DFT results

* monoclinic Pt₂PdZrSc₂ in C2/c: r²SCAN (remark: without LO-TO splitting) highest Γ-point phonon frequency 233 1/cm
* orthorhombic Hg₂Cd₃S₄Te in Imm2, at 1 GPa: r²SCAN wavenumber of the lowest-lying optical phonon at the Brillouin zone centre (negative if imaginary) 11.27 1/cm
* tetragonal GaAl₂AsP₂ in I-4m2: GFN1-xTB (tight binding) cell volume per atom 22 A^3/atom
* γ''-NbNi3 in I4/mmm, +0.5% uniaxial strain along [110]: GGA-PBEsol wavenumber of the lowest-lying optical phonon at the Brillouin zone centre (negative if imaginary) 183.0 1/cm
* CaGa2As2O7 in R32: MACE-MPA-0 (machine-learned potential) (remark: without LO-TO splitting) highest Γ-point phonon frequency 879 1/cm
* monoclinic strontium orthostannate (Sr₂SnO₄) in P2₁/m: r2SCAN+rVV10 cell volume per atom 17 A^3/atom
* La3Ti3Al2C2 in Fmmm: OFR2 ΔEf -0.2 eV/atom
* trigonal Al₂CaC₂ in P-3m1: DFT-LDA hole effective mass mh* harmonically averaged over directions 0.485 m0, VRH shear modulus G 120.3 GPa, VRH-averaged elastic modulus E 279.9 GPa, second-order elastic constant C11 324.6 GPa, second-order elastic constant C12 68.14 GPa
* Pb4SnSe3Te2 in R3m: optB88-vdW (remark: doubtful: it includes the strain energy of another functional's geometry) ΔEf -0.5 eV/atom
* CuPt-ordered AlInP₂ in R3m, at 2 GPa: HSE calculated band gap Eg 2.0 eV; vs lab value: Al0.5In0.5P (alloy, F-43m): smallest direct gap 2.69 eV (film, 5 K)
* tetragonal Ga₄P₃Sb in I-42m, on the lattice of In4P3Sb: r²SCAN average distance from each atom to its closest neighbor 2.592 Å, mean distance d_avg of the 4 nearest atoms from the Ga site 2.629 Å
* hexagonal NiCaSi₂ in P6₃/mmc: SOGGA cell volume per atom 17 A^3/atom
* monoclinic HgCu₂SiSeS₂Te in Cm, -1.5% uniaxial strain along [100], other dimensions held: r²SCAN E_strained − E_unstrained 1.989 meV atom⁻¹, σ (uniaxial, tension positive) -1.926 GPa
* hexagonal barium oxide (BaO) in P6₃/mmc, started as wurtzite: r²SCAN volumetric mass density 5.118 g/cm³, average distance from each atom to its closest neighbor 2.620 Å, lattice parameter a 4.539 Å, c-axis length 5.577 Å, minimum pair distance r_min around Ba sites 2.620 Å; vs lab value: BaO (rock salt, Fm-3m): density 5.992 g/cm³ (298 K, X-ray density)
* rhombohedral H₃OI in R3m: HSE06+D3 volumetric mass density 2.791 g/cm³, average distance from each atom to its closest neighbor 1.269 Å, lattice parameter a 5.327 Å, mean distance d_avg of the 3 nearest atoms from the I site 2.308 Å
* trigonal Ga₂Au₂CaSr in P-3m1, -1.5% uniaxial strain along [1-100]: r²SCAN (remark: without LO-TO splitting) highest Γ-point phonon frequency 210 1/cm
* orthorhombic MgScTiCSn in Pmmm: HSE bulk elastic modulus 114 GPa
* tetragonal W₂MgSi₂ in P4/mbm: HSE (remark: without LO-TO splitting) highest Γ-point phonon frequency 550 1/cm
* trigonal TaZrTiSe₆ in P3m1: DFT-LDA density of states N(E) averaged over approximately EF ± 0.2 eV 0.418 states/eV per atom
* Li2TlAlSe4 in I-4, -3% biaxial strain in the (001) plane, other dimensions held: GGA-PBEsol E_strained − E_unstrained 10.59 meV atom⁻¹, average in-plane stress (σxx + σyy)/2 (tensile > 0) -2.446 GPa
* monoclinic SnPbMg₂Te₄ in P2/m: PET-MAD-S 1.6 (machine-learned potential) wavenumber of the lowest-lying optical phonon at the Brillouin zone centre (negative if imaginary) 34.51 1/cm
* LuCoIn5 in P4/mmm: GGA-PBEsol ΔEf -0.2 eV/atom
* tetragonal NiFe₂W in P4/mmm, at 7.5 GPa: PET-OMat-S (machine-learned potential) cell volume per atom 11 A^3/atom
* trigonal Zn₂MgAs₂ in P-3m1: GGA-PBEsol calculated band gap Eg 0.0 eV
* orthorhombic AlCuNi in Cmcm: HSE wavenumber of the lowest-lying optical phonon at the Brillouin zone centre (negative if imaginary) 77.78 1/cm
* orthorhombic Hg₃BeSe₂Te₂ in Cmm2: r²SCAN average electron effective mass 0.05 m0
* monoclinic AgRbF₅ in C2/m: r2SCAN+D3(BJ) calculated band gap Eg 0.0 eV
* rhombohedral Sc₂GeTe in R-3m: PET-MAD-S 1.6 (machine-learned potential) second-order elastic constant C44 53.15 GPa, Hill-averaged Poisson ratio 0.192, longitudinal sound speed in the polycrystalline material 4.959 km s⁻¹, vt (polycrystal) 3.063 km s⁻¹, Debye characteristic temperature from elastic data 352.0 K
* tetragonal AuSb in I4/mmm: HSEsol density of states N(E) averaged over approximately EF ± 0.2 eV 0.377 states/eV per atom, mean Fermi velocity ⟨vF⟩ 11.21 10⁵ m/s
* YAgTe2 in P3m1: GGA-PBEsol cell volume per atom 30 A^3/atom
* tetragonal GaAuCuBO₄ in I-4: GGA-PBEsol wavenumber of the lowest-lying optical phonon at the Brillouin zone centre (negative if imaginary) -78.12 1/cm
* Sc3Cu2 in I4/mmm, at 4 GPa: r²SCAN (remark: without LO-TO splitting) highest Γ-point phonon frequency 240 1/cm